First-principles data

HfZrN(11-20) surface [P3m1, #156], 8.1-Å-thick slab | HSE06 | theoretical band-gap energy 0.00 eV
CoIn2(100) surface [Fddd, #70], 6.4-Å-thick slab | HSE06 | theoretical band-gap energy 0.00 eV
SrO2 [Cmcm], (100) surface, 10.3 Å film | HSE12 | theoretical band-gap energy 4.37 eV
RuCoNi2(11-20) surface [R-3m, #166], 7.6-Å-thick slab | HSE06 | theoretical band-gap energy 0.00 eV
Ti2FePtSb2(110) surface [I-42d, #122], 8.5-Å-thick slab | LDA+U | theoretical band-gap energy 0.23 eV
ZrCuAl(10-10) surface [P-62m, #189], 11.3-Å-thick slab | HSEsol | theoretical band-gap energy 0.00 eV
MnFeAs(10-10) surface [P-62m, #189], 16.1-Å-thick slab | HSE06 | theoretical band-gap energy 0.00 eV
orthorhombic CsO4I(001) surface, 7.2-Å-thick slab | r²SCAN | theoretical band-gap energy 3.50 eV
KNaTl2Cl8 [I-4] | PBEsol0 | theoretical band-gap energy 4.18 eV
Pt7Ag4 [C2/m], (001) surface, 13.4 Å film | HISS | theoretical band-gap energy 0.00 eV
ThSi2-type YSi2 [I41/amd], (110) surface, 11.1 Å film | HSE06 | theoretical band-gap energy 0.00 eV; vs experiment: bulk YSi2 (phase not stated): band gap = 0 eV (metallic, no gap)
IrCu3(100) surface [P4/nmm, #129], 6.7-Å-thick slab | SG4 | theoretical band-gap energy 0.00 eV
Mn2HfWO8 [Cmmm] | r²SCAN+rVV10 (remark: not the ground state) | theoretical band-gap energy 0.47 eV
CaZn2Bi2(10-11) surface [P-3m1, #164], 7.0-Å-thick slab | HSE06 | theoretical band-gap energy 0.66 eV
B19 VPt(001) surface, 9.5-Å-thick slab | BEEF-vdW | theoretical band-gap energy 0.00 eV
Zr2N2O(010) surface [C2/m, #12], 8.5-Å-thick slab | LDA | theoretical band-gap energy 1.44 eV
Fe6CoPt2Ni [P4mm] | r²SCAN | theoretical band-gap energy 0.00 eV
FeGe2, (100)-cut slab, film thickness ~9 Å | PBEsol+DMFT | theoretical band-gap energy 0.00 eV
GeP [R-3m, #166], atomically thin sheet, 3L | optB86b-vdW | theoretical band-gap energy 0.20 eV; vs experiment: bulk GeP (C2/m): band gap = 0.9 eV
RhPt2Ni2Al5(110) surface [P4/mmm, #123], 4.2-Å-thick slab | HSEsol+SOC | theoretical band-gap energy 0.00 eV
Na2ZrTeO6 [R-3, #148] | HSE06 | theoretical band-gap energy 4.74 eV
Zr3N4(11-20) surface [R-3m, #166], 5.1-Å-thick slab | HSE06 | theoretical band-gap energy 1.52 eV; vs experiment: bulk Zr3N4 (cubic (c-Zr3N4), I-43d): band gap = 1.6 eV
LiAlCu6 [P4/mmm, #123] | vdW-DF3-opt1 | theoretical band-gap energy 0.00 eV
PdPtNi2GeTi [P4mm, #99] | TPSS | theoretical band-gap energy 0.00 eV
SrPdSb [P-6m2, #187] | HISS+SOC | theoretical band-gap energy 0.00 eV
Ca2Rh2SnSiN2 [P2_1/m, #11] | PBEsol | theoretical band-gap energy 0.00 eV
Pd8AuSn6 [R-3, #148] | PBEsol | theoretical band-gap energy 0.00 eV
Ba2SrIn2As2P2 [Cm, #8] | HSE06 | theoretical band-gap energy 1.01 eV
Co3NiCu2 [P-6m2], (11-20) surface, 7.4 Å film | HISS | theoretical band-gap energy 0.00 eV
Sr2IrN2(001) surface [I4/mmm, #139], 6.2-Å-thick slab | r²SCAN+SOC | theoretical band-gap energy 0.00 eV
Ni3Sn2Sb(110) surface [Cmcm, #63], 11.8-Å-thick slab | r²SCAN | theoretical band-gap energy 0.00 eV
Ir2RhAl8(001) surface [Immm, #71], 11.4-Å-thick slab | PBEsol | theoretical band-gap energy 0.00 eV